Simulation summary

Q: What does PET-OMat-S (machine-learned potential) give for FeB (space group Cmcm)?
A: The cell volume per atom is 8 A^3/atom.
As measured, FeB (Pnma) has a volume of 8.23 Å³/atom (300 K, diffraction).

Q: What does PBE give for the (010) surface of ordered Zr<sub>0.5</sub>Ti<sub>0.5</sub>O<sub>2</sub> (space group No. 18) (10.3 Å thick layer)?
A: The EA is 3.8 eV.

Q: What does PBE give for ordered Ni<sub>3</sub>Ge<sub>0.5</sub>Si<sub>0.5</sub> (space group No. 123)?
A: The lattice parameter a is 3.543 angstrom, the lattice constant c is 7.085 angstrom, the density is 8.454 g/cm^3, the average nearest-neighbour interatomic distance is 2.479 angstrom and the mean interatomic distance between silicon and its 12 nearest neighbouring atoms is 2.482 angstrom.

Q: What does PBE give for Nb2MoCN2 (space group No. 187)?
A: The average DOS within approximately ±0.2 eV of the Fermi level is 0.322 states/eV per atom, the modulus of rigidity (Hill average) is 192.2 GPa, the modulus of elasticity (Hill average) is 477.9 GPa, the C<sub>11</sub> is 544.5 GPa, the C<sub>12</sub> is 203.9 GPa and the C<sub>13</sub> is 147.3 GPa.

Task: estimate the r2SCAN result for the neutral point defect V<sub>Co</sub> (site 3 of 3) in Fe<sub>4</sub>RhCo<sub>3</sub> (space group No. 123) (vs. pure elements, 32 atoms/cell) (remark: doubtful: it includes the strain energy of another functional's geometry).
Answer: energy of formation 1.8 eV

Q: What does PBEsol give for the (001) surface of MnP-type PtGe (15.2 Å thick layer)?
A: The specific surface energy is 1.4 J/m².

Q: What does r2SCAN give for the (010) surface of MgSc<sub>2</sub>GeO<sub>6</sub> (space group No. 14) (8.0 Å thick layer)?
A: The average nearest-neighbour interatomic distance is 1.910 angstrom, the film thickness (nucleus to nucleus) is 7.039 angstrom and the shortest interatomic distance is 1.792 angstrom.

Task: estimate the r2SCAN result for a freestanding sheet of ordered MoS<sub>0.25</sub>Se<sub>0.25</sub>Te<sub>1.5</sub> (space group No. 6) (1 monolayer) (remark: doubtful: it includes the strain energy of another functional's geometry).
Answer: formation energy from the elements -0.4 eV atom⁻¹

Task: estimate the PBEsol result for the (100) surface of WFeCo2P2 (space group Pmn21) (5.4 Å film).
Answer: average nearest-neighbour interatomic distance 2.218 angstrom, film thickness (nucleus to nucleus) 4.115 angstrom and shortest interatomic distance 2.127 angstrom

Q: What does SevenNet-0 (machine-learned potential) give for a sheet of Pt2Se3Te (space group P3m1) (1 layer) (remark: doubtful: it includes the strain energy of another functional's geometry)?
A: The formation energy from the elements is -0.4 eV atom⁻¹.

Q: What does HSEsol give for the (10-10) surface of MgSiN<sub>2</sub> (space group No. 166) (4.1 Å thick layer) (remark: doubtful: the step to a band edge, which was taken from another method's bands, may not hold here)?
A: The work function φ is 3.5 eV.

Q: What does SevenNet-0 (machine-learned potential) give for a freestanding sheet of Sn<sub>2</sub>BiNbO<sub>6</sub> (space group No. 146) (1 monolayer) (remark: doubtful: it includes the strain energy of another functional's geometry)?
A: The formation energy from the elements is -1.7 eV atom⁻¹.

Q: What does PBEsol give for PdZnAl<sub>4</sub> (space group No. 166)?
A: The average DOS within approximately ±0.4 eV of the Fermi level is 0.303 states/eV per atom.

Q: What does PBEsol give for the (100) surface of rutile VO<sub>2</sub> (space group No. 136) (4.6 Å thick layer)?
A: The specific surface energy is 0.8 J/m².

Task: estimate the HSE03 result for Sr<sub>3</sub>SeTe<sub>2</sub> (space group No. 187).
Answer: calculated widest band gap in the vicinity of the Fermi level 2.512 eV and calculated energy gap between occupied and unoccupied states 2.512 eV

Task: estimate the PBE result for Ta<sub>2</sub>Nb<sub>2</sub>CN<sub>3</sub> (space group No. 35).
Answer: cell volume per atom 11 A^3/atom